Calculated properties

When Fe$_2$Ni (I4/mmm, #139) is calculated with DFT-PBEsol, the formation energy is 0.00 eV atom⁻¹.
We ran HSE06+D3(BJ) on ScCl$_3$ (R$\bar{3}$, #148) (+4.5% biaxial strain in the (0001) plane) and found that its calculated energy band gap is 5.14 eV.
When Fe3Pt2Ni3 (P4mm) is calculated with DFT-PBEsol, the electronic DOS in a window of about ±0.2 eV centered on the Fermi energy is 0.828 states/eV per atom, the near-E$_F$ spin polarization is -48.21 % and the largest on-site spin moment is 2.899 μB.
We ran DFT-PBE on Ag$_2$O$_3$ (Fdd2, #43) and found that its m$_h$* (harmonic average over directions) is 3.129 m0.
We ran PET-OMat-S (machine-learned potential) on alpha-Mg and found that its V/N is 22.7 A^3/atom. As measured, it has a volume of 23.79 Å³/atom (diffraction).
We ran DFT-r2SCAN on Na$_2$V$_3$S$_6$Te (P$\bar{6}$2m, #189) and found that its ρ is 3.808 g/cm^3, its ⟨d$_{NN}$⟩ is 2.447 Å, its cell parameter a is 5.598 Å, its lattice parameter c is 8.335 Å and its ⟨d⟩ from the Na site to its 2 NNs is 2.722 Å.
We ran DFT-PBE on Tl$_2$Pb$_2$FeO$_6$ (I4/mmm, #139) and found that its ρ is 9.634 g/cm^3, its ⟨d$_{NN}$⟩ is 2.246 Å, its cell parameter a is 3.791 Å, its lattice parameter c is 23.39 Å and its ⟨d⟩ from the Fe site to its 4 NNs is 1.895 Å.
When SnGeSi$_4$ (Cm, #8) (+2.4% uniaxial strain along [100]) is calculated with DFT-r2SCAN, the cell parameter a is 11.40 Å, the lattice parameter b is 3.969 Å, the lattice parameter c is 13.19 Å, the ρ is 3.380 g/cm^3, the ⟨d$_{NN}$⟩ is 2.411 Å and the d$_{min}$(Si–first shell) is 2.349 Å.
When GaSb-I is calculated with PW91, the calculated minimum vertical band gap is 0.197 eV. When it is measured, the band gap is 0.72 eV (zinc blende, 300 K, optical absorption).
We ran DFT (LDA) on RuNi$_2$AgAl$_4$ (P4/mmm, #123) and found that its cell parameter a is 4.142 Å, its lattice parameter c is 5.965 Å, its ρ is 7.048 g/cm^3 and its ⟨d$_{NN}$⟩ is 2.533 Å.
When SnSi$_5$C$_6$ (P3m1, #156) (-1.5% uniaxial strain along [11-20]) is calculated with DFT (LDA), the electron effective mass m* is 0.45 m0.
We ran rSCAN on CdHgTe2 (P-4m2) and found that its V/N is 35.4 A^3/atom.
When α-SnO (P4/nmm) is calculated with PBE+D3(BJ), the lowest zone-center optical phonon frequency (negative if imaginary) is 110.2 cm-1.
We ran PET-OMat-S (machine-learned potential) on CuNiAl (Pmmm) and found that its V/N is 14.4 A^3/atom.
We ran DFT-PBEsol on Ba2ZrTiO6 (I4/mmm) (on the lattice of Ba2ZrPbO6) (remark: doubtful) and found that its m$_h$* (harmonic average over directions) is 1.296 m0.
We ran PET-OMat-S (machine-learned potential) on Y3AlIn2N6 (P31m) and found that its formation energy is -0.96 eV atom⁻¹.
When Bi$_6$Te$_5$Se (P3m1, #156) is calculated with GFN1-xTB (tight binding), the isotropic shear modulus μ (Hill approximation) is 25.49 GPa, the VRH Young's modulus is 68.53 GPa, the elastic stiffness c11 is 112.6 GPa, the elastic stiffness c12 is 40.46 GPa, the elastic stiffness c13 is 66.65 GPa and the elastic stiffness c33 is 87.93 GPa.
When CsW2N6 (Fd-3m) is calculated with optB88-vdW, the electronic DOS in a window of about ±0.4 eV centered on the Fermi energy is 1.020 states/eV per atom.
We ran DFT-PBE on TaVSe$_5$ (I4mm, #107) (at 3 GPa) and found that its V/N is 34.9 A^3/atom.
We ran DFT-PBE on a two-dimensional structure of WS$_2$ (remark: without LO-TO splitting) and found that its ω$_{max}$(Γ) is 431 cm-1.
When HfSeTe (P2/m, #10) (+1.2% uniaxial strain along [100]) is calculated with MACE-MPA-0+D3(BJ) (machine-learned potential), the lowest zone-center optical phonon frequency (negative if imaginary) is 52.33 cm-1.
When ordered W$_{0.75}$Mo$_{0.25}$S$_2$ (P$\bar{6}$m2, #187) (+2.4% uniaxial strain along [0001], other dimensions held) is calculated with GFN1-xTB (tight binding), the calculated minimum vertical band gap is 0.975 eV. As measured, W0.75Mo0.25S2 (alloy, P63/mmc) has a band gap of 2.27 eV (1 layer, 300 K, scanning tunnelling spectroscopy).
When ScAlN2 (P4/mmm) is calculated with DFT-r2SCAN, the formation energy is -1.65 eV atom⁻¹.
We ran DFT-PBE on Zn$_3$Si$_2$GeN$_6$ (P31m, #157) and found that its cell parameter a is 5.403 Å, its lattice parameter c is 5.296 Å, its ρ is 5.072 g/cm^3, its ⟨d$_{NN}$⟩ is 1.812 Å, its d$_{min}$(Ge–first shell) is 1.784 Å and its first-shell Ge bond distance (max.) is 1.784 Å.